First-principles data

When tantalum tungsten silicide (Ta2WSi6) (#21) is calculated with PET-OMat-S (machine-learned potential), the atomic volume is 14.3 Å3/atom. When gold gallium selenide (AuGaSe2) (#121) is calculated with SevenNet-l3i5 (machine-learned potential), the atomic volume is 27.9 Å3/atom. We ran r2SCAN+D3(BJ) on titanium sulfide (TiS2) (#186) (+2.4% biaxial strain in the (0001) plane) and found that its atomic volume is 20.1 Å3/atom. When unstrained TiS2 (C2/m) is measured, the volume is 39.12 Å³/atom (diffraction). We ran SevenNet-l3i5 (machine-learned potential) on cobalt gallium germanide (Co2GaGe2) (#164) and found that its atomic volume is 13.9 Å3/atom. When radium scandium bismuth oxide (Ra2ScBiO6) (#225) is calculated with PET-MAD-S 1.6 (machine-learned potential), the atomic volume is 15.4 Å3/atom. We ran r2SCAN+D4 on magnesium cadmium zinc sulfide (Mg2CdZnS4) (#115) and found that its atomic volume is 22.3 Å3/atom. When periclase (MgO) is calculated with r²SCAN, the atomic volume is 9.3 Å3/atom. As measured, it has a volume of 9.35 Å³/atom (300 K, diffraction). We ran DFT-LDA on intermetallic AgCu2Ga (#187) and found that its atomic volume is 13.2 Å3/atom. We ran EAM (force field) on Pt2Cu3 (C2/m) and found that its atomic volume is 12.4 Å3/atom. When intermetallic Au2Ag2In3Sn5 (#42) is calculated with HSE, the atomic volume is 24.9 Å3/atom. We ran GFN1-xTB (tight binding) on zirconium selenide (Zr2Se) (#63) (remark: doubtful: it relaxed to a cell whose proportions differ from the given one's by over 8%) and found that its atomic volume is 26.8 Å3/atom. In experiments on Zr2Se (Pnnm), the volume is 19.91 Å³/atom (diffraction). We ran SG4 on Ga3AlAs4 (R3m) and found that its atomic volume is 22.6 Å3/atom. When Cs2TiI6 (Fm-3m) is calculated with PET-OMAD-S (machine-learned potential), the atomic volume is 40.2 Å3/atom. We ran MACE-MPA-0+D3(BJ) (machine-learned potential) on potassium lutetium gallium oxide (K2LuGaO4) (#10) and found that its atomic volume is 13.7 Å3/atom. We ran r2SCAN+D3(BJ) on lithium vanadium fluoride (LiVF6) (#12) (-2.4% uniaxial strain along [001]) and found that its atomic volume is 12.0 Å3/atom. We ran HSE on magnesium cobalt platinum antimonide (Mg2CoPtSb2) (#115) and found that its atomic volume is 19.2 Å3/atom.